Simulation summary

AgNi2Cu3 in P6/mmm | HSE06 | GH: 56.08 GPa | E_Hill: 146.2 GPa | C11: 199.0 GPa | C12: 95.22 GPa | C13: 68.83 GPa | C33: 249.9 GPa
vacancy-ordered double perovskite Rb2SnCl6 in Fm-3m, +2% uniaxial deformation along [001] | r2SCAN+D3(BJ) | min. optical phonon freq. at Γ (imag. as negative): 24.71 1/cm | average high-frequency dielectric constant: 2.800 | long-wavelength index of refraction (isotropic average): 1.673 [measured: unstrained Rb2SnCl6 (Fm-3m): refractive index 1.665 (powder, at 589 nm, grain immersion in white light)]
Ga5Al2NAs6 in R3m | TM | calculated VBM–CBM gap: 0.0 eV
Ta3Nb5Mo4 in I4/mmm | HSE06 | E_form: -0.1 eV per atom
TiNiAgAl in F-43m, pressure: 8 GPa | r2SCAN (remark: without LO-TO splitting) | top zone-centre optical mode: 304 1/cm
CaVO2H in P4/mmm | HSE06 (remark: not the ground state; doubtful) | calculated VBM–CBM gap: 0.0 eV
Ti2Nb2CN3 in P4mm | HSEsol | calculated VBM–CBM gap: 0.0 eV
Li2CaMgBr5Cl in P1 | r2SCAN+D3(BJ) | hole conductivity effective mass (directional harmonic mean): 1.325 m0